First-principles data

HSE06 run on MgSb₂Te₄ (R-3m) finished: computed smallest direct gap = 0.57 eV
strained cells' levels (r2SCAN, without spin-orbit coupling) run on Cd2Si2SbAs3 (C2) finished: electron deformation potential = 5.5 eV
r2SCAN+rVV10 run on CeRbTe₂ (R-3m) finished: compression modulus = 29 GPa
HSE06+D3 run on Rb₂Sb₄S₇ (P-1) finished: net spin moment = 0.00 μ_B/atom
Meep, on r2SCAN+U with the gap of HSE06 run on MoNiSr₂O₆ (I4/m), gap: HSE06, wavelength: 248, period: 100, width: 30, height: 180 finished: polarization extinction ratio (PER) of the wire grid at 248 nm = 62.9 dB, pass-axis transmittance of the wire grid at 248 nm = 34 %
r²SCAN run on Zr2AlN (P63/mmc), (21-30) surface finished: specific surface energy = 1.86 J m⁻²
r2SCAN+U run on BaCuAsO₄F (P2₁2₁2₁), temperature: 100 (remark: without scattering by spins) finished: maximum directional κL at 100 K from the r2SCAN+U phonon Boltzmann transport equation = 4.48 W m-1 K-1, average κL at 100 K without isotope scattering (r2SCAN+U, phonon BTE) = 3.88 W m-1 K-1, κL along a at 100 K (BTE, r2SCAN+U) = 3.00 W m-1 K-1, b-axis κL at 100 K from the phonon BTE with r2SCAN+U = 4.10 W m-1 K-1, phonon thermal conductivity in the c direction at 100 K from the BTE with r2SCAN+U force constants = 4.48 W m-1 K-1
HSE06 run on RuMgLaSrO₆ (P2₁) finished: computed smallest direct gap = 2.59 eV, computed electronic band gap Eg with SOC included = 2.49 eV
r2SCAN+U run on alpha-FeF₃ finished: largest atom-resolved magnetic moment = 4.08 μB, μ_0M_s = 0.00 T, energy by which FM order is favored over the best competing order = -135 meV per magnetic atom [measured: ordered moment 4.45 μB (rhombohedral, for Fe, neutron diffraction), saturation magnetisation 0.004 T (300 K, weak ferromagnetic moment)]
r²SCAN run on AlYC (Cmcm), (001) face finished: specific surface energy = 1.26 J m⁻²
r²SCAN run on Gd₄Te₇ (P-4m2) finished: cell volume per atom = 31.1 Å³/atom
r²SCAN run on Fe2P-type Pt₂Ge (P-62m) finished: cell volume per atom = 15.5 Å³/atom
a learned potential, harmonic, on a structure that the potential relaxed and DFT didn't run on Ba6Ga2O8(O2) (I4/m) finished: lowest zone-center optical phonon frequency (MLIP, imaginary shown as negative) = 34 cm^-1, MLIP highest zone-center phonon frequency without the non-analytical correction = 981 cm^-1, minimum phonon frequency over cell-doubling q-points with a machine-learned interatomic potential (negative values denote imaginary frequencies) = 38 cm^-1, frequency of the most unstable phonon mode with a machine-learned interatomic potential (negative, or 0 if all modes are stable) = 0 cm^-1, phonon ω_max (MLIP) = 981 cm^-1, first moment of the normalised phonon DOS from a machine-learned potential = 262 cm^-1
r²SCAN run on In₂Mg₃Se₆ (C2/m) finished: cell volume per atom = 23.4 Å³/atom
r²SCAN run on PdAsS (P2₁3) finished: computed energy gap = 0.00 eV
HSE06, on the structure from r2SCANh, of the electrons alone, at long wavelengths run on CdGaSbS (R3m) finished: refractive index n (HSE06) = 2.925, HSE06-calculated refractive-index anisotropy Δn = 0.212
r2SCAN+rVV10 run on ordered Hg₀.₅Zn₀.₅Te₀.₅Se₀.₅ (R3m) finished: elastic shear modulus = 18 GPa, Young's modulus (Y) = 49 GPa
phonons alone in r2SCAN, at 300 K run on Pd5AgP (P4/mmm), spin-orbit: if heavy finished: intrinsic (phonon-limited) resistivity ρ at room temperature = 9.63 micro-ohm cm, electronic mean free path ℓ at room temperature from r²SCAN, with any spin–orbit coupling correction included = 14.5 nm
r2SCAN+rVV10 run on BeNaAs (P6₃/mmc) finished: a-axis lattice thermal conductivity at room temperature (r2SCAN, phonon BTE) = 14.90 W m-1 K-1, component of the lattice thermal conductivity tensor along b at room temperature (DFT-r2SCAN, BTE) = 14.90 W m-1 K-1, c-axis lattice thermal conductivity at room temperature from the Boltzmann transport equation with r2SCAN = 3.17 W m-1 K-1, mean free path above which phonons carry half of the heat at room temperature (Boltzmann transport, r²SCAN) = 32.9 nm, κL (avg., isotopically pure, 300 K, r2SCAN-BTE) = 10.99 W m-1 K-1, four-phonon scattering fraction for heat-carrying modes at room temperature from the Boltzmann transport equation with r2SCAN = 30.0 %
r2SCANh run on SnCdCu₂SeS₃ (Cm) finished: E_form = -0.55 eV/atom
r²SCAN run on CaFe2O4-type Ga₂CaO₄, (011) face finished: specific surface energy = 1.50 J m⁻²
the Boltzmann equation for a metal (r2SCAN, scaled by Ziman's formula, with PBEsol's spin-orbit correction) run on Hf2Ti3N4 (P-3m1) finished: phonon-limited resistivity at 77 K from the Ziman formula (r2SCAN, including any spin-orbit correction) = 3.42 micro-ohm cm
HSE06+D3 run on SnAg₂TeSe₂ (Cmc2₁) finished: computed smallest direct gap = 0.86 eV, crystal density = 6.05 g cm⁻³, energy relative to competing phases = 86 meV/atom
r2SCAN+rVV10, without spin-orbit coupling, over all directions run on NaCs₂SbBr₆ (Fm-3m) finished: CBM effective mass = 0.46 m0
Boltzmann equation in the hybrid HSE06 run on Ga₂Y₄O (Cmce), temperature: 300 finished: average fractional linewidth Γ/ω at room temperature from the HSE06 phonon BTE = 28.86 %
r2SCANh run on α-Al2O3 (R-3c) finished: cell volume per atom = 8.4 Å³/atom [measured: volume 8.50 Å³/atom (diffraction)]
Meep, on r2SCAN run on MgHg12 (Im-3) finished: polarization extinction ratio (PER) of the wire grid at 248 nm = 9.1 dB, pass-axis transmittance of the wire grid at 248 nm = 39 %
r²SCAN run on BaPd5P3 (Cmcm) finished: compression modulus = 121 GPa
linear response in r2SCAN run on Au₃Ag₂Ba₃ (Cmcm) finished: r2SCAN electron-phonon coupling strength = 0.32
r2SCAN+U run on NbMnLaSrO₆ (Pc) finished: cell volume per atom = 13.2 Å³/atom
r²SCAN run on CaTi2SnO6 (Pmc21) finished: elastic shear modulus = 44 GPa, Young's modulus (Y) = 119 GPa
phonons at Γ and the response to a field (r2SCAN+rVV10) run on zinc-blende Ge₀.₅Si₀.₅ finished: static relative permittivity supplied to AMSET = 12.9